Computed values

Calculations on GdCdAlTiO6 in P21 with r2SCAN+U yield a ΔEf of -3.11 eV/atom.

With r2SCAN+rVV10, we obtain for BiHgO2I in Cmcm a ΔEf of -0.80 eV/atom.

Calculations on KLiTiF6 in Cmcm with r2SCAN+U yield a ΔEf of -3.46 eV/atom.

With PBE, we obtain for inverse spinel NiMn2O4 in Imma a ΔEf of -1.37 eV/atom.

Calculations on FeOF in Pna21 with r2SCAN+rVV10 yield a ΔEf of -2.10 eV/atom.

Calculations on Pa3TaSb5 in P63/mcm with r2SCAN+rVV10 yield a ΔEf of -0.55 eV/atom.

With r2SCAN, we obtain for CsAuSb in Cmce a ΔEf of -0.56 eV/atom.

Calculations on UTc2Sb in Fm-3m with PBE yield a ΔEf of -0.04 eV/atom.

Calculations on In2W3O12 in R3 with PBE yield a ΔEf of -1.98 eV/atom.

With HSE06, we obtain for RaBaHf2O6 in Fm-3m a ΔEf of -3.41 eV/atom.

Calculations on SmScP2 in R-3m with r2SCAN yield a ΔEf of -1.73 eV/atom.

With PBE, we obtain for CeIr3 in Pm-3m a ΔEf of -0.52 eV/atom.

With r2SCAN, we obtain for ReIrSi3 in Pcca a ΔEf of -0.51 eV/atom.

Calculations on Fe2VO5 in Cmc21 with r2SCAN+U yield a ΔEf of -1.94 eV/atom.

Calculations on Ca2MnFe2O8 in C2 with r2SCAN yield a ΔEf of -2.21 eV/atom.

Calculations on Na2HfS3 in C2/m with r2SCAN yield a ΔEf of -1.72 eV/atom.

When CaFe2O4 (Pnma) is measured, the formation enthalpy is -363.37 kcal/mol (298 K). With r2SCAN+U, we obtain for CaFe2O4 in Pnma a ΔEf of -2.19 eV/atom.

Calculations on O in Fmmm with r2SCAN+D4 yield a ΔEf of -0.07 eV/atom.

With HSEsol, we obtain for NaAlSiS4 in I-4 a ΔEf of -1.09 eV/atom.

With r2SCAN+rVV10, we obtain for Ba2LaInSe5 in Cmc21 a ΔEf of -1.95 eV/atom.

Calculations on Ca2BN2F in R-3m with r2SCAN yield a ΔEf of -2.00 eV/atom.

As measured, LaCO (C2/m) has a formation enthalpy of -1339 kJ/mol for La2O2C2, or -2.313 eV/atom (CO equilibrium pressure over La2O3 + C). With r2SCAN, we obtain for LaCO in C2/m a ΔEf of -2.13 eV/atom.

Calculations on EuAuSb in P63/mmc with PBE yield a ΔEf of -0.88 eV/atom.

Calculations on ScMnCo4 in Cmmm with r2SCAN yield a ΔEf of -0.12 eV/atom.

Calculations on InAl2Sb3 in Imm2 with r2SCAN+rVV10 yield a ΔEf of -0.22 eV/atom.

Calculations on Ca2Y2Fe3O9 in P1 with r2SCAN yield a ΔEf of -2.65 eV/atom.

With PBE, we obtain for K2Mn2FeS4 in C222 a ΔEf of -0.86 eV/atom.

In the lab, FeBr2 (P-3m1) shows a formation enthalpy of -251 kJ/mol (298 K). Calculations on FeBr2 in I-42d with r2SCAN+U+rVV10 yield a ΔEf of -0.76 eV/atom.

Calculations on LiTeOF5 in C2/m with r2SCAN+D4 yield a ΔEf of -2.21 eV/atom.

Calculations on K2B3H11 in Cm with PBE yield a ΔEf of -0.30 eV/atom.

With r2SCAN, we obtain for LaMnSb2 in P4/nmm a ΔEf of -0.86 eV/atom.

Calculations on HfAl2 in P6/mmm with r2SCAN yield a ΔEf of -0.39 eV/atom.